Simulation summary

Crystal; Space group; Case; Functional; Remark; Volume [Å³/atom]; observed
Zr3SSeTe4; P3m1; -2% biaxial strain in the (0001) plane; LDA; -; 25.3; -
L12 AlCu₃; -; -; GGA-PBEsol; -; 12.0; -
anatase titania; -; -0.75% [100] uniaxial strain; Buckingham (force field); -; 11.3; unstrained TiO2 (I41/amd): volume = 11.36 Å³/atom (diffraction)
ScLiZnAl; F-43m; -; r²SCAN; -; 16.0; -
TiWSSe3; P3m1; -; rVV10; -; 21.3; -
Cu₂MnSiS₃Te; Cm, #8; -; LDA; not the ground state; 19.1; -
VPdNi₂Ge₂; P4mm, #99; -; HSE; -; 13.2; -
ZnLa₂SiO₆; R3̄, #148; -; LAK; -; 11.6; -